With HSE06, we obtain for La3AuN3 (P4/mmm) (+1.5% uniaxial strain along [100]) a D(E) averaged from about 0.2 eV below to about 0.2 eV above EF of 0.223 states/eV per atom, a strain energy per atom of 2.027 meV atom⁻¹ and a uniaxial stress (+ tensile, − compressive) of 2.418 GPa.
Calculations on MnTe (F-43m) with WC yield a D(E) averaged from about 0.2 eV below to about 0.2 eV above EF of 0.607 states/eV per atom, an average electron speed at the Fermi level of 2.045 10⁵ m/s, a spin polarization around the Fermi energy of -57.00 % and a highest spin magnetic moment among all atomic sites of 4.303 μB. Measurements on MnTe (NiAs type, P63/mmc) find an ordered moment of 5 μB (for Mn).
Calculations on V4CrSe4 (I4/m) with GGA-PBEsol yield a D(E) averaged from about 0.2 eV below to about 0.2 eV above EF of 0.432 states/eV per atom.
With SCAN, we obtain for AsSb5 (Cm) a D(E) averaged from about 0.2 eV below to about 0.2 eV above EF of 0.074 states/eV per atom.
With mBEEF, we obtain for YCr2Ge2 (I4/mmm) a D(E) averaged from about 0.2 eV below to about 0.2 eV above EF of 0.384 states/eV per atom and a highest spin magnetic moment among all atomic sites of 3.458 μB.
Calculations on MgLaAgGa2 (I-4m2) with GGA-PBEsol yield a D(E) averaged from about 0.2 eV below to about 0.2 eV above EF of 0.496 states/eV per atom.
Calculations on W8Zn (I4/mmm) with vdW-DF-cx yield a D(E) averaged from about 0.2 eV below to about 0.2 eV above EF of 0.734 states/eV per atom.
With vdW-DF2, we obtain for Co2Se3 (P2_1/m) ([001] axis strained uniaxially by -0.5%) a D(E) averaged from about 0.2 eV below to about 0.2 eV above EF of 0.544 states/eV per atom.
With r²SCAN, we obtain for beta′-TaRu (at 8 GPa) a D(E) averaged from about 0.2 eV below to about 0.2 eV above EF of 0.905 states/eV per atom and an average electron speed at the Fermi level of 5.252 10⁵ m/s.
Calculations on Zr3S2Se2Te2 (P3m1) (fixed Mo3S2Se2Te2 cell) with optB88-vdW yield a D(E) averaged from about 0.2 eV below to about 0.2 eV above EF of 0.605 states/eV per atom.
Calculations on MnCoB2 (Pmc2_1) (at 8 GPa) with LDA yield a D(E) averaged from about 0.2 eV below to about 0.2 eV above EF of 0.890 states/eV per atom, a spin polarization around the Fermi energy of 10.71 % and a highest spin magnetic moment among all atomic sites of 0.326 μB.
With BLYP, we obtain for TaCo2Al (Fm-3m) ((001) biaxial strain, ε = -0.5%) a D(E) averaged from about 0.2 eV below to about 0.2 eV above EF of 0.394 states/eV per atom, an average electron speed at the Fermi level of 3.008 10⁵ m/s, a spin polarization around the Fermi energy of 23.63 % and a highest spin magnetic moment among all atomic sites of 0.988 μB. In the lab, unstrained TaCo2Al (Fm-3m) shows an ordered moment of 0.75 μB (for Co).
Calculations on ScPtAuAl (F-43m) with HLE17 yield a D(E) averaged from about 0.2 eV below to about 0.2 eV above EF of 0.532 states/eV per atom and an average electron speed at the Fermi level of 6.419 10⁵ m/s.
Calculations on ScNiAl2 (Cmcm) with revTPSS yield a D(E) averaged from about 0.2 eV below to about 0.2 eV above EF of 0.430 states/eV per atom.
With GGA-PBEsol, we obtain for MnB4 (Pnnm) (under biaxial strain of +3% in the (100) plane, other dimensions fixed) a D(E) averaged from about 0.2 eV below to about 0.2 eV above EF of 0.167 states/eV per atom, a spin polarization around the Fermi energy of -22.82 %, a highest spin magnetic moment among all atomic sites of 0.606 μB and an average in-plane stress (tensile positive) of 21.63 GPa.
With LDA, we obtain for NiAu (R-3m) a D(E) averaged from about 0.2 eV below to about 0.2 eV above EF of 1.339 states/eV per atom, an average electron speed at the Fermi level of 2.805 10⁵ m/s, a spin polarization around the Fermi energy of -59.86 % and a highest spin magnetic moment among all atomic sites of 0.373 μB.
Calculations on HfS (P63/mmc) with r²SCAN+SOC yield a D(E) averaged from about 0.2 eV below to about 0.2 eV above EF of 0.266 states/eV per atom.
With optPBE-vdW, we obtain for Ir3Sn4 (R-3m) a D(E) averaged from about 0.2 eV below to about 0.2 eV above EF of 0.447 states/eV per atom.
With HISS, we obtain for FeCo2Rh (I-4m2) a D(E) averaged from about 0.2 eV below to about 0.2 eV above EF of 0.283 states/eV per atom, a spin polarization around the Fermi energy of -25.59 % and a highest spin magnetic moment among all atomic sites of 3.421 μB.
Calculations on PtTa2S4Se2 (C2/m) ([010] axis strained uniaxially by +1.2%) with OFR2 yield a D(E) averaged from about 0.2 eV below to about 0.2 eV above EF of 0.140 states/eV per atom.
With HSE06, we obtain for RuPt6Ag3 (P3m1) (on the lattice of RuCo6Ag3) a D(E) averaged from about 0.2 eV below to about 0.2 eV above EF of 0.624 states/eV per atom.
Calculations on CoIr3Ge2 (P-6m2) (at 4 GPa) with r²SCAN yield a D(E) averaged from about 0.2 eV below to about 0.2 eV above EF of 0.572 states/eV per atom.
Calculations on CrMnCo4Al2 (P4/mmm) with GGA-PBEsol yield a D(E) averaged from about 0.2 eV below to about 0.2 eV above EF of 0.837 states/eV per atom, a spin polarization around the Fermi energy of 97.86 %, a highest spin magnetic moment among all atomic sites of 2.747 μB, a magnetocrystalline anisotropy energy E_MCA (positive favors an easy axis) of 0.028 meV atom⁻¹, a MAE density (easy axis if positive) of 0.403 MJ/m³ and a M_orb for the most magnetic atomic species of 0.012 μB.
Calculations on PdPt2Al (P4/mmm) with WC yield a D(E) averaged from about 0.2 eV below to about 0.2 eV above EF of 0.750 states/eV per atom and an average electron speed at the Fermi level of 3.818 10⁵ m/s.